r2SCAN predicts that WO3 [P21/c] has a theoretical density of 7.25 g/cm3, a decomposition energy ΔEd (compound minus competing phases) of -49 meV/atom and a cohesive energy per atom of 6.44 eV per atom. As measured, WO3 (triclinic, P-1) has a density of 7.16 g/cm³ and a cohesive energy of 6.3084 eV per atom (0 K).
r2SCAN gives alpha-iron a theoretical density of 7.88 g/cm3, a decomposition energy ΔEd (compound minus competing phases) of 0 meV/atom, a cohesive energy per atom of 4.66 eV per atom and a DOS at EF of 0.73 per eV per atom. When it is measured, the density is 7.874 g/cm³ (bcc, 293 K) and the cohesive energy is 4.28 eV per atom.
r2SCAN predicts that the (101) surface of HfTiSb [Pnma] has a surface energy of 1.52 J/m^2.
r2SCAN predicts that orthorhombic NbSbZr(001) [Pnma] has a work function φ of 4.03 eV.
the study of a magnetic slab (r²SCAN) gives orthorhombic FeGaMn [Pnma] a surface moment enhancement Δm of the element with the largest magnetic moment of 0.48 Bohr magnetons.
r2SCAN predicts that KNb3S6 [P-6m2] has a ΔEf of -1.29 eV per atom.
r2SCAN gives the C_i defect in cubic Al2Co [Fd-3m] a binding energy of a single interstitial C atom of -1.10 eV, a relaxation volume of one C interstitial of 9.5 Å^3 and a change in total magnetic moment of the cell on adding one C atom of 0.00 Bohr magnetons.
r2SCAN predicts that monoclinic Hg24PdSe32Zn7 [C2] has a cell volume per atom of 27.7 Å³ per atom.
r2SCAN gives trigonal B4Pt6Sr(11-20) [P-3m1] a work function φ of 4.57 eV.
a learned potential, quasi-harmonic to first order, on a structure that the potential relaxed and DFT didn't predicts that rock-salt ZrN [Fm-3m] has an αc (300 K, MLIP) of 6.1 ×10⁻⁶ K⁻¹. Experimentally, it has a linear thermal expansion coefficient of 7.24 10⁻⁶/K (fcc).
a search for surface states (r²SCAN+rVV10) gives tetragonal CuIn3Sb2Te2 [P-4m2] (remark: a narrow gap among heavy atoms, without spin-orbit coupling) a calculated energy depth to which empty surface states extend into the bandgap of 0.00 eV, a calculated extent of occupied surface states into the band gap of 0.00 eV and a calculated total in-gap energy width of surface states of 0.00 eV.
r2SCAN gives Pr12Ni6In [Im-3] an incompressibility of 48 GPa.
r2SCAN gives triclinic K16Na16O47STe16 [P1] a ΔEf of -1.57 eV per atom.
r²SCAN+rVV10 gives orthorhombic Ca3La3Pt4 [Amm2] a shear modulus of 21 GPa and an E-modulus of 57 GPa.
r2SCAN predicts that a neutral Zn vacancy in La2Ag2Zn15 [R-3m] has a total magnetic moment difference (cell with one vacancy minus perfect cell) of 0.00 Bohr magnetons.
r2SCAN gives RbO3 [P21] an incompressibility of 19 GPa.
an optimally tuned hybrid (PBE-based) gives tetragonal AgAlS4Sn [I-4] a short-range HFX fraction αSR (tuned) of 30.5 % and a Wannier spread Ω of the orbital used for tuning of 1.99 Å².
r²SCAN+rVV10 gives the (01-12) surface of GeSiO4 [P3121] an ionization potential of 8.33 eV.
r2SCAN gives Mn3FeAl4 [I4/mmm] a calculated E_gap of 0.00 eV.
r2SCAN gives Aurivillius-phase Bi2O9W2 [Pbcn] an incompressibility of 68 GPa.
r²SCAN+rVV10 gives orthorhombic CeCsTe3Zn [Cmcm] a ΔEf of -1.31 eV per atom.
r2SCAN predicts that trigonal ditantalum nitride (Ta2N) [P-31m] has a calculated E_gap of 0.00 eV. Experiment gives Ta2N (phase not stated) a band gap of 0 eV (metallic, no gap).
r2SCAN predicts that orthorhombic CaCu6In6 [Immm] has an incompressibility of 90 GPa.
r2SCAN gives the O_i defect in triclinic B2Pd13 [P-1] a binding energy of a single interstitial O atom of -0.42 eV, a relaxation volume of one O interstitial of 12.5 Å^3 and a change in total magnetic moment of the cell on adding one O atom of 0.00 Bohr magnetons.
r2SCAN gives cubic Cu64S [Fm-3m] (without spin polarization) a cell volume per atom of 11.6 Å³ per atom.
r2SCAN predicts that the C_i defect in rhombohedral N2YZr [R-3m] has a change in total magnetic moment of the cell on adding one C atom of 0.00 Bohr magnetons.
r2SCAN gives cubic cadmium aluminum selenide (CdAl2Se4) [Fd-3m] a cell volume per atom of 22.9 Å³ per atom. In experiments on CdAl2Se4 (I-4), the volume is 25.20 Å³/atom (diffraction).
r²SCAN+rVV10 predicts that orthorhombic SSbSc2 [Pnma] has a ΔEf of -1.65 eV per atom.
r²SCAN+rVV10 gives monoclinic germanium phosphide(20-1) an ionization potential of 5.39 eV.
HSE06 gives tetragonal AgTe2Tm (remark: 4f levels left out) a calculated E_gap of 1.42 eV.
r2SCAN gives Li2BeSiO4 [C2221] a net magnetization of 0.00 μB per atom.
rev-vdW-DF2 gives InSbSe [Pm] a calculated E_gap of 0.73 eV.